Simulation summary

Compound	Space group	Method	Result	measured
LiBaInP2	P3m1	DFT-PBE	volume 25.2 Å³/atom	-
TiOSe	P2<sub>1</sub>3	hybrid DFT (HSE06)	calculated band gap E<sub>g</sub> 1.93 eV	-
Mn<sub>2</sub>C	Pbcn	DFT (r2SCAN)	volume 10.5 Å³/atom	-
1T-PtS<sub>2</sub>	P-3m1	r²SCAN+rVV10	volume 18.7 Å³/atom	volume 18.26 Å³/atom (diffraction)
BaCuP	P6<sub>3</sub>/mmc	DFT-PBE	magnetic moment 0.00 Bohr magnetons per atom	-
TlPdCl3	Cmcm	r²SCAN+rVV10	volume 23.5 Å³/atom	-
PdPt<sub>2</sub>S<sub>6</sub>	P-31m	r²SCAN+rVV10	crystal density 6.88 g cm⁻³; energy above the lowest-energy combination of other phases 32 meV/atom; cohesive energy of the solid 4.28 eV/atom	-
Li<sub>3</sub>CrO<sub>4</sub>	I-42m	r²SCAN+U	formation energy per atom -2.16 eV/atom	-